Q: What does r²SCAN0 give for a Cr-on-In substitution in InGaO3 II (1/6 substitution)?
A: The calculated energy gap between occupied and unoccupied states is 4.340 eV, the net μ_spin per cell is 3 μB and the maximum local spin moment is 2.680 μB.

Task: estimate the r²SCAN result for tetragonal ordered PdGe0.5Si0.5 (P4mm, no. 99).
Answer: E_form -0.39 eV per atom

Task: estimate the HSE06 result for trigonal ZrPdAs (P31m, no. 157).
Answer: near-Fermi-level density of states (DOS, window half-width ≈ 0.4 eV) 0.505 states/eV per atom

Task: estimate the HSE06 result for a neutral Si-on-Zn antisite defect in monoclinic Zn2GeSi2O8 (C2/m, no. 12) (39 atoms/cell).
Answer: mean outward relaxation of the nearest neighbours around the defect 0.060 Å and max. displacement of host atoms 0.340 Å

Task: estimate the GAM result for AgNi4Sn (F-43m).
Answer: V/N 13.7 A^3/atom

Q: What does MS-B86bl give for a neutral Fe monovacancy in rhombohedral Mn2FeTaO6 (R3, no. 146) (pure-element reservoirs, 40-atom supercell) (remark: doubtful: it includes the strain energy of another functional's geometry)?
A: The E_form is 0.86 eV.

Q: What does PBEsol give for hcp elemental tin (10-11) (10.2 Å thick film)?
A: The near-Fermi-level density of states (DOS, window half-width ≈ 0.2 eV) is 0.632 states/eV per atom.

Task: estimate the BEEF-vdW result for a Cu-on-Sn substitution (site 1 of 2) in tetragonal CdSn3Te4 (P4/mmm, no. 123) (1/12 substitution) (remark: doubtful: it includes the strain energy of another functional's geometry).
Answer: substitution energy 0.77 eV

Q: What does HSE06 give for rhombohedral BaSrBiAt (11-20) (R3m, no. 160) (5.0 Å thick film)?
A: The calculated E_g is 1.47 eV.

Q: What does r²SCAN give for the (100) surface of BaPt4Si4 (I4/m) (8.4 Å film)?
A: The near-Fermi-level density of states (DOS, window half-width ≈ 0.2 eV) is 0.307 states/eV per atom.

Q: What does HSE06 give for Pb substituting for In (site 4 of 6) in In6AlSb7 (Cm) (1 in 18)?
A: The calculated energy gap between occupied and unoccupied states is 0.000 eV.

Q: What does HSE06 give for orthorhombic La2SnSe5 (1 0 0) (Pbam, no. 55) (8.1 Å thick film)?
A: The calculated minimum direct band gap is 1.087 eV.

Q: What does PET-OMat-S (machine-learned potential) give for orthorhombic Nb2MoSiGe (Pmc2_1, no. 26)?
A: The E_form is -0.41 eV per atom.

Task: estimate the PBEsol result for Ca2GeP2 (Cmc21).
Answer: E_form -0.84 eV per atom

Q: What does PBEsol give for tetragonal Ir2ZnGa (1 1 0) (P4/mmm, no. 123) (8.5 Å thick film)?
A: The surface energy per unit area is 2.06 J m⁻².

Q: What does PBEsol give for Fe substituting for Cu in DyAgCu4 (F-43m) (1 in 16)?
A: The spin polarisation near the Fermi level is -63.35 % and the maximum local spin moment is 4.753 μB.

Q: What does PET-MAD-S 1.6 (machine-learned potential) give for triclinic In6Ga2Te6SeS (P1, no. 1)?
A: The Voigt–Reuss–Hill shear modulus is 17.03 GPa, the E_Hill is 44.44 GPa, the maximum zone-centre phonon frequency ω_max of the modelled cell is 159.3 1/cm, the alloy formation enthalpy from the Cm parent compounds In3GaTe3Se and In3GaTe3S is 0.034 meV atom⁻¹, the polycrystalline Poisson's ratio ν (Hill average) is 0.305 and the polycrystalline P-wave velocity is 3.078 km s⁻¹.

Task: estimate the PET-MAD-S 1.6+D3(BJ) (machine-learned potential) result for orthorhombic HgZn4S3Se2 (1 0 0) (Imm2, no. 44) (5.9 Å thick film).
Answer: surface energy per unit area 0.61 J m⁻²

Task: estimate the OFR2 result for monoclinic In2HfCl2Br4 (C2/m, no. 12).
Answer: calculated E_g 2.90 eV

Q: What does r²SCAN give for tetragonal NbZn (P4/nmm, no. 129)?
A: The unit-cell edge length a is 3.424 Å, the lattice parameter c is 5.688 Å, the volumetric mass density is 7.882 g cm⁻³, the mean nearest-neighbor separation is 2.761 Å and the mean Nb–neighbor distance (10 nearest neighbors) is 2.811 Å.

Task: estimate the rev-vdW-DF2 result for orthorhombic dibismuth tritelluride (Bi2Te3) (Pnma, no. 62).
Answer: V/N 34.8 A^3/atom
Experiment gives Bi2Te3 (R-3m) a volume of 33.95 Å³/atom (diffraction).

Task: estimate the HSE12s result for Ca4Ir2Rh2AlGa (C2).
Answer: near-Fermi-level density of states (DOS, window half-width ≈ 0.4 eV) 0.338 states/eV per atom

Task: estimate the PBEsol result for orthorhombic Li4CaSc3 (Cmmm, no. 65).
Answer: polycrystalline P-wave velocity 5.339 km s⁻¹, transverse acoustic velocity v_T in polycrystalline form 3.017 km s⁻¹ and θ_D^el 353.6 K

Task: estimate the r²SCAN result for a film with its surfaces parallel to the (110) planes of Hf5RuRh4 (approx. thickness 9 Å, Co instead of the outermost Rh).
Answer: vacuum work function 4.02 eV